{"formula": "AgCu₂Sn", "sg": "Pm, #6", "xc": "PBE", "density of states within about 0.2 eV of the Fermi level [states/eV per atom]": 0.261}
{"formula": "CuAu-ordered Ga₀.₅Al₀.₅N", "xc": "GW (G0W0@PBE)", "calculated smallest direct gap [eV]": 4.086}
{"formula": "VSi₅C₆", "sg": "P4̄m2, #115", "case": "+0.75% uniaxial strain along [001]", "xc": "AM05", "density of states within about 0.4 eV of the Fermi level [states/eV per atom]": 0.206}
{"formula": "LaNbO₃", "sg": "Pm3̄m, #221", "xc": "SevenNet-l3i5 (machine-learned potential)", "volume [Å³/atom]": 13.7}
{"formula": "CuInSe₂ (copper indium diselenide)", "sg": "P4̄m2, #115", "case": "-2% biaxial strain in the (001) plane", "xc": "PET-OMat-S (machine-learned potential)", "remark": "without LO-TO splitting", "highest zone-center phonon frequency [cm-1]": 205, "observed": "unstrained CuInSe2 (I-42d): highest zone-centre phonon 212 cm⁻¹ (unpolarised far-infrared reflectivity)"}
{"formula": "K4ZnHgCl8", "sg": "Pm", "xc": "vdW-DF-cx", "remark": "doubtful", "hole mass (harmonic mean over directions) [m_e]": 1.221}
{"formula": "β-tridymite silica", "case": "+1.6% uniaxial strain along [0001], other dimensions held", "xc": "HSE06@PBE", "calculated smallest direct gap [eV]": 7.067, "observed": "unstrained SiO2 (P42/mnm): optical gap 8.75 eV (single crystal, 290 K, optical absorption threshold)"}
{"formula": "ordered Ba₀.₅Sr₀.₅TiO₃", "sg": "I4mm, #107", "case": "+2% uniaxial strain along [100]", "xc": "PET-OMAD-S+D3(BJ) (machine-learned potential)", "remark": "doubtful", "volume [Å³/atom]": 12.1}